DFT results

Crystal  Space group  System  Functional  Remark  Result  experiment
Al4 F3 N3  C2  -  PET-MAD-S 1.6 (machine-learned potential)  -  average volume per atom 9.7 Å3/atom  -
zincblende BP  -  (110)-oriented surface, slab thickness = 20.9 Å  r²SCAN+rVV10  -  surface energy 2.33 J m-2  -
hexagonal CsCdBr3  -  (10-10)-oriented surface, slab thickness = 13.2 Å  revTPSS  -  ionization energy 5.84 eV  -
Ga1 S1  R-3m  with +2.4% equibiaxial strain applied parallel to (0001)  PBE+D3(BJ)  -  lattice parameter a 3.703 Å; c lattice constant 22.70 Å  unstrained Ga1 S1 (3-layer polytype, R-3m): a = 3.605, c = 23.45 Å (powder X-ray diffraction)
ordered Sc0.5Al0.5N  I41/amd  -  PET-MAD-S 1.6 (machine-learned potential)  -  average volume per atom 9.9 Å3/atom  -
Cr1 Mo1 N6 Ti4  C2/m  -  PBEsol  doubtful: the cell and its end members may not have kept one structure  E_mix (ref. Ti2CrN3 and Ti2MoN3, both Immm) 5.869 meV/atom  -
β-Sn-type InSb  -  (100)-oriented surface, slab thickness = 11.6 Å  PBEsol  -  work function 4.47 eV  InSb (F-43m): work function 4.77 eV (300 K, photoelectric emission)
Pd1 Se2  Pbca  neutral Se-on-Pd antisite defect, 24 atoms per supercell  rev-vdW-DF2  -  DOS near EF (about ±0.4 eV) 0.540 states/eV per atom  -